Calculated properties

HISS gives rutile tin(IV) oxide (applied [001]–[110] shear of +2.4%) a calculated band gap of 4.4 eV. When unstrained SnO2 (tetragonal, P42/mnm) is measured, the band gap is 3.6 eV.
PET-OMAD-S (machine-learned potential) predicts that triclinic AgBrI₅Sr (space group P1, No. 1) has a bulk modulus B0 of 9 GPa.
r2SCAN predicts that caesium silver indium chloride double perovskite has an a-axis length of 10.52 Å, a D_calc of 4.005 g/cm³ and a mean nearest-neighbour (NN) spacing of 2.793 Å. Experimentally, Cs2AgInCl6 (Fm-3m) has a = 10.469 Å (213 K, diffraction).
r2SCAN+D4 predicts that rhombohedral MgTe (magnesium telluride) (space group R3̄m, No. 166) (uniaxially strained by -3% along [112̄0]) has a mean atomic volume of 33 Å³ per atom. Experiment gives unstrained MgTe (P63mc) a volume of 32.42 Å³/atom (diffraction).
r2SCANh predicts that monoclinic ordered Ga₀.₅Al₀.₅N (space group Cm, No. 8) has a calculated band gap of 4.2 eV.
PBEsol+DMFT gives trigonal MoSe₃TeZr (space group P3m1, No. 156) (pressure: 4 GPa) a largest persistent d-electron local moment in the paramagnet of 0.000 μ_B, a max. d-shell μ_inst of 1.776 μ_B and a mass enhancement m*/m of 1.003.
optB88-vdW gives monoclinic Ag₃In₃SeTe₅ (space group Cm, No. 8) (remark: doubtful: it includes the strain energy of another functional's geometry) a ΔEf of -0.2 eV per atom.
PBEsol gives monoclinic HfN₂TaTi₂ (space group Pm, No. 6) a resistivity ρ at 300 K of 39 micro-ohm cm.
WC predicts that monoclinic Ba₂PbSe₄Sr (space group P2/m, No. 10) ((001) in-plane biaxial strain of +0.75%) has a calculated band gap of 2.1 eV.
PBEsol+D3(BJ) gives rhombohedral ILaLiN (space group R3m, No. 160) (remark: doubtful: it includes the strain energy of another functional's geometry) a ΔEf of -1.4 eV per atom.
HSE06+D3(BJ) gives trigonal S₅SeSn₃ (space group P3m1, No. 156) a ΔEf of -0.3 eV per atom.
SevenNet-l3i5 (machine-learned potential) gives triclinic AlCu₂S₃SeTl (space group P1, No. 1) a Voigt–Reuss–Hill shear modulus of 20.75 GPa, a Hill Young's modulus EH of 56.31 GPa, a maximum zone-centre vibrational frequency of the computational cell of 394.1 cm-1, an E_mix (ref. Cu₂TlAlSe₄ and Cu₂TlAlS₄, both I4̄) of 0.050 meV/atom, a Poisson's ratio from the Hill-averaged bulk and shear moduli of 0.357 and a polycrystalline longitudinal elastic wave velocity vl of 4.260 km/s.
r2SCAN gives α-tellurium(IV) oxide a mean atomic volume of 15 Å³ per atom. In experiments on it, the volume is 14.70 Å³/atom (diffraction).
r2SCAN gives Nb3Ru4Cu (space group I4/mmm) (-3.6% biaxial strain in the (001) plane) a lattice strain perpendicular to the (001) planes of 4.186 %.
PET-OMAD-S (machine-learned potential) gives tetragonal ordered Mg₀.₂₅Cd₀.₅Zn₀.₂₅S (space group P4̄2m, No. 111) an elastic modulus C44 of 29.64 GPa, a Poisson's ratio from the Hill-averaged bulk and shear moduli of 0.352, a polycrystalline longitudinal elastic wave velocity vl of 4.706 km/s, a S-wave velocity of the polycrystalline material of 2.248 km/s and a θD from the mean sound velocity of 265.8 K.
PBEsol predicts that rhombohedral AuO₂Pd (space group R3̄m, No. 166) has a near-Fermi-level density of states (DOS, window half-width ≈ 0.2 eV) of 0.605 states/eV per atom, an average vF of 3.793 10⁵ m/s, a direction-averaged ωp of 4.564 eV, an in-plane Drude plasma frequency of 5.073 eV, an intraband plasma energy for polarisation parallel to the c axis of 3.320 eV and an orientationally averaged ρλ figure of merit of 11.51 10⁻¹⁶ Ω m².
r2SCAN predicts that Ti3Mg2 (space group R-3m) (-1.6% biaxial strain in the (0001) plane) (remark: without LO-TO splitting) has a maximum zone-center phonon frequency (no LO-TO splitting) of 313 cm-1.
BEEF-vdW gives Sc2GaAl (space group Pmma) a near-Fermi-level density of states (DOS, window half-width ≈ 0.2 eV) of 0.456 states/eV per atom.
HSE06+D3(BJ) predicts that triclinic ordered YClI₁.₅Br₀.₅ (space group P1, No. 1) has a ΔEf of -2.2 eV per atom.
r2SCAN+D3(BJ)-ATM+SOC predicts that tetragonal ordered Cs₀.₂₅K₀.₂₅Rb₀.₅MgP (space group I4mm, No. 107) has a calculated band gap of 2.1 eV.
BLYP gives ZrNi2Si2 (space group I4/mmm) (-0.75% uniaxial strain along [001]) a near-Fermi-level density of states (DOS, window half-width ≈ 0.2 eV) of 0.573 states/eV per atom, an E_strained − E_unstrained of 0.432 meV/atom and a tension-positive uniaxial stress of -1.150 GPa.
LDA gives tetragonal Co₆TaTi (space group P4/mmm, No. 123) a near-Fermi-level density of states (DOS, window half-width ≈ 0.2 eV) of 1.124 states/eV per atom.
r2SCANh gives tetragonal C₅Si₄Ti (space group I4̄, No. 82) a calculated minimum direct band gap of 2.788 eV.
AM05 predicts that Rb2Cs2ThO4 (space group C2/m) (remark: doubtful) has a hole effective mass (harmonic mean over directions) of 2.340 m0.
r2SCAN gives orthorhombic AsBi₃Nb₂Ta₂ (space group Pmm2, No. 25) a mean atomic volume of 22 Å³ per atom.
PBEsol gives monoclinic BaNbO₆Ta (space group Cm, No. 8) (uniaxially strained by -0.75% along [001]) (remark: without LO-TO splitting) a maximum zone-center phonon frequency (no LO-TO splitting) of 836 cm-1.
PBEsol gives orthorhombic AgAl₃Cu₂ScZr₂ (space group Amm2, No. 38) a resistivity ρ at 300 K of 65 micro-ohm cm.
LDA predicts that trigonal F₆PdRb₂ (space group P3̄m1, No. 164) (pressure: 5 GPa) has a calculated minimum direct band gap of 2.071 eV.
PBEsol gives monoclinic Mo₃Ru (space group P2/m, No. 10) a ΔEf of 0.1 eV per atom.
LDA gives full-Heusler Co₂MnSi a near-Fermi-level density of states (DOS, window half-width ≈ 0.2 eV) of 0.289 states/eV per atom, an average vF of 5.307 10⁵ m/s, a spin polarisation near the Fermi level of 97.64 % and a maximum site-projected spin moment of 3.136 μ_B. Experimentally, it has an ordered moment of 3.6 μB (L21, for Mn).
PET-MAD-S 1.6 (machine-learned potential) gives Cu2Al (space group Cmc21) a mean atomic volume of 13 Å³ per atom.
SevenNet-0 (machine-learned potential) gives tetragonal AlCaMgPt₂ (space group I4̄m2, No. 119) an elastic modulus C44 of 24.80 GPa, a Poisson's ratio from the Hill-averaged bulk and shear moduli of 0.396, a polycrystalline longitudinal elastic wave velocity vl of 4.039 km/s, a S-wave velocity of the polycrystalline material of 1.674 km/s and a θD from the mean sound velocity of 207.5 K.